Crystal & Symmetry & System & Functional & Remark & Result & measured \\
\hline
CdO & F-43m & - & HSE & - & computed direct gap E$_g$,dir 0.991 eV & CdO (Fm-3m): smallest direct gap = 2.35 eV (295 K) \\
scheelite ScVO$_4$ & - & (001) biaxial strain, ε = -1.5% & HSE & - & computed direct gap E$_g$,dir 4.030 eV & unstrained ScVO4 (I41/amd): optical gap = 3.49 eV (77 K, lowest band of the luminescence excitation spectrum) \\
BaPdTe & F-43m & - & HSE & - & computed direct gap E$_g$,dir 1.465 eV & - \\
Na$_2$Li$_2$TiO$_4$ & C2/m & keeping the Na$_2$Li$_2$HfO$_4$ lattice & HSE & - & computed direct gap E$_g$,dir 4.262 eV & - \\
K$_2$Be$_2$PAs & P-6m2 & - & rSCAN & - & computed direct gap E$_g$,dir 1.367 eV & - \\
SrCa4CdTe6 & C2/m & - & HISS+SOC & - & computed direct gap E$_g$,dir 2.255 eV; hole effective mass (harmonic mean over directions) 0.352 m_0 & - \\
NaGaAs & C2/m & biaxially strained by -3% in the (001) plane, cell otherwise fixed & BEEF-vdW & - & computed direct gap E$_g$,dir 0.500 eV & - \\
Au$_2$Ga$_2$Te$_3$Se & C2 & biaxially strained by -3.6% in the (001) plane, cell otherwise fixed & r2SCAN+D3(BJ) & - & computed direct gap E$_g$,dir 0.659 eV & - \\
NaYSeTe & R3m & - & DD-RSH-CAM & - & computed direct gap E$_g$,dir 3.263 eV & - \\
K$_2$TeI$_6$ & Fm-3m & - & EV93 & - & computed direct gap E$_g$,dir 1.813 eV & - \\
NaBeP & P-6m2 & - & DFT-LDA & - & computed direct gap E$_g$,dir 1.591 eV & - \\
pyrite-type MgO$_2$ & - & +3% [001] uniaxial strain & r²SCAN & - & computed direct gap E$_g$,dir 4.700 eV & MgO2 (Pa-3): optical gap = 4.41 eV (nanostructure, UV-Vis absorption) \\
TaO$_2$F & Imma & - & GAM & - & computed direct gap E$_g$,dir 2.576 eV & TaO2F (Pm-3m): optical gap = 4.1 eV (powder, diffuse reflectance) \\
Sb$_2$S$_2$Se & R-3m & biaxially strained by -2.25% in the (0001) plane, cell otherwise fixed & HSE06+D3 & - & computed direct gap E$_g$,dir 0.924 eV; avg. in-plane stress (+ = tension) -3.049 GPa & Sb2S2Se (alloy, Pnma): band gap = 1.42 eV (film, optical transmission) \\
BaTiTa$_2$O$_8$ & C2/m & - & r²SCAN & - & computed direct gap E$_g$,dir 3.557 eV & - \\
CsAuC$_2$ & P4$_2$/mmc & - & r2SCAN-L & - & computed direct gap E$_g$,dir 2.081 eV & - \\
InSbS$_3$ & Cmc2$_1$ & keeping the InSbSe$_3$ lattice & rev-vdW-DF2 & - & computed direct gap E$_g$,dir 1.099 eV & - \\
Cs2H2FCl3 & Fmm2 & +1.2% uniaxial strain along [100] & M06-SX & - & computed direct gap E$_g$,dir 6.100 eV & - \\
MgAg$_2$SiSe$_4$ & I-42m & +3% [001] uniaxial strain & HSE & - & computed direct gap E$_g$,dir 1.821 eV; energy relative to the unstrained structure 2.429 meV/atom; stress along the uniaxial loading direction (positive for tension) 1.055 GPa & - \\
BaMg2N2 & P-3m1 & - & HSE & - & computed direct gap E$_g$,dir 2.300 eV & - \\
LaLuCo$_2$Si$_2$ & Imma & - & HSE & doubtful & computed direct gap E$_g$,dir 0.550 eV & - \\
GeIBr$_2$ & C2/m & external pressure of 6 GPa & HSE06+D3 & - & computed direct gap E$_g$,dir 2.997 eV & - \\
chalcopyrite ZnGeAs$_2$ & I-42d & (001) biaxial strain, ε = +3.6% & DFT-LDA & doubtful: the k-points may have missed a band edge, or a crossing of bands & computed direct gap E$_g$,dir 0.353 eV & unstrained ZnGeAs2 (chalcopyrite, I-42d): band gap = 1.15 eV (at Γ) \\
GeSi$_2$ & I4$_1$/amd & ε = +2% along [100], all other strain components zero & GFN1-xTB (tight binding) & doubtful: the gap is so narrow that the bands may be crossed or inverted & computed direct gap E$_g$,dir 0.111 eV & - \\